Calculated properties

Calculations on GaTaN2 (P3m1, no. 156) (with the lattice vectors of TaAlN2) with HSE06+D3(BJ)-ATM yield a calculated electronic band gap of 0.00 eV.
Measurements on Ga2AlN3 (alloy, P63mc) find a band gap of 4.09 eV (film, photoluminescence peak). Calculations on Ga2AlN3 (P3m1) with B3LYP yield a calculated electronic band gap of 4.11 eV.
With GW (G0W0@PBE), we obtain for vacancy-ordered double perovskite rubidium hexachlorotitanate (Fm-3m, no. 225) a calculated electronic band gap of 4.80 eV.
Calculations on D022 Ni3Ta (I4/mmm, no. 139) with revTPSS yield a calculated electronic band gap of 0.00 eV.
Experiment gives KBr (Fm-3m) a band gap of 7.5 eV (rock-salt, approximate). With HSE06@PBE, we obtain for rock-salt potassium bromide a calculated electronic band gap of 5.59 eV.
Measurements on CsI (Pm-3m) find a band gap of 6.1 eV (300 K, Tl-activated scintillator). Calculations on B2 cesium iodide with GW (G0W0@PBE) yield a calculated electronic band gap of 5.57 eV.
With GGA-PBEsol, we obtain for ZnSiN2 (zinc silicon nitride) (P3m1, no. 156) a calculated electronic band gap of 0.77 eV.
When unstrained AlAs (F-43m) is measured, the band gap is 2.15 eV (300 K). With HSE06@PBE, we obtain for AlAs (aluminum arsenide) (uniaxial [111] strain of -1%) a calculated electronic band gap of 2.02 eV.
Experiment gives ZnO (P63mc) at ambient pressure a band gap of 3.37 eV (powder, 10 K, photoluminescence). Calculations on ZnO (zinc oxide) (external pressure of 12 GPa) with B3LYP yield a calculated electronic band gap of 3.07 eV.
With HSE, we obtain for T2-MgAl2C2 (P-3m1) (+1.6% biaxial strain in the (11-20) plane, other dimensions held) a calculated electronic band gap of 2.47 eV.
With DFT-LDA, we obtain for L21 AlCu2Ti (external pressure of 8 GPa) a calculated electronic band gap of 0.00 eV.
With HSE06@PBE, we obtain for MoSi2-type Al2Os (-0.5% biaxial strain parallel to (110)) a calculated electronic band gap of 0.93 eV.
Calculations on Cd3Se2Te (P-3m1, no. 164) with GGA-PBEsol yield a calculated electronic band gap of 0.00 eV.
Measurements on CaS (Fm-3m) find a band gap of 4.4 eV (indirect). Calculations on NaCl-type calcium sulfide with GW (G0W0@PBE) yield a calculated electronic band gap of 4.04 eV.
When unstrained InSe (phase not stated) is measured, the band gap is 1.25 eV. With PW91, we obtain for InSe (indium monoselenide) (Fm-3m, no. 225) (with the lattice vectors of InTe) a calculated electronic band gap of 0.00 eV.
With SCAN, we obtain for RbN3 (rubidium azide) (P4/mmm, no. 123) (external pressure of 8 GPa) a calculated electronic band gap of 4.24 eV.
Experimentally, InP (F-43m) at ambient pressure has a band gap of 1.34 eV (298 K). Calculations on zinc-blende InP (F-43m) (at 6 GPa) with GW (G0W0@LDA) yield a calculated electronic band gap of 1.71 eV.
When unstrained GaN (2H, P63mc) is measured, the band gap is 3.44 eV (direct). Calculations on wurtzite GaN (P63mc) (on the lattice of AlN) with PBE0 yield a calculated electronic band gap of 4.59 eV.
With HSEsol, we obtain for ZrCoAs (F-43m) a calculated electronic band gap of 1.87 eV.
With PW91, we obtain for Cd3V (I4/mmm, no. 139) a calculated electronic band gap of 0.00 eV.
Calculations on Ga2BP3 (P3m1) with r²SCAN yield a calculated electronic band gap of 1.08 eV.
With GGA-PBEsol, we obtain for RhAg (P4/mmm, no. 123) a calculated electronic band gap of 0.00 eV.
Calculations on MoWNb (I4mm, no. 107) with GGA-PBEsol yield a calculated electronic band gap of 0.00 eV.
Calculations on CuRh (P4/mmm) with r²SCAN yield a calculated electronic band gap of 0.00 eV.
Measurements on SiC (P63mc) find a band gap of 3.2 eV (2H). With HSEsol, we obtain for 2H-SiC (P63mc) (started as wurtzite) a calculated electronic band gap of 3.09 eV.
When unstrained SnO2 (tetragonal, P42/mnm) is measured, the band gap is 3.6 eV. Calculations on rutile SnO2 (P42/mnm) (+1% uniaxial strain along [001]) with r²SCAN yield a calculated electronic band gap of 1.60 eV.
Calculations on CaMg2C3N6 (C2/m) with DFT-LDA yield a calculated electronic band gap of 3.63 eV.
With GGA-PBE, we obtain for cubic rubidium selenide (+1.2% biaxial strain parallel to (001)) a calculated electronic band gap of 1.75 eV.
In the lab, unstrained Ti2InC (P63/mmc) shows a band gap of 0 eV (a metal, no gap). Calculations on Ti2InC (P63/mmc) (+2% biaxial strain in the (0001) plane) with r²SCAN yield a calculated electronic band gap of 0.00 eV.
With GGA-PBEsol, we obtain for BeSO4 (I-4) (-1.2% biaxial strain in the (001) plane) a calculated electronic band gap of 7.03 eV.
Calculations on Ru3Al2Ti (P4/mmm, no. 123) with WC+SOC yield a calculated electronic band gap of 0.00 eV.
Measurements on PbF2 (cubic, Fm-3m) at ambient pressure find a band gap of 5.0 eV. Calculations on PbF2 (lead fluoride) (Fm-3m, no. 225) (external pressure of 5 GPa) with PBE0@PBE yield a calculated electronic band gap of 6.37 eV.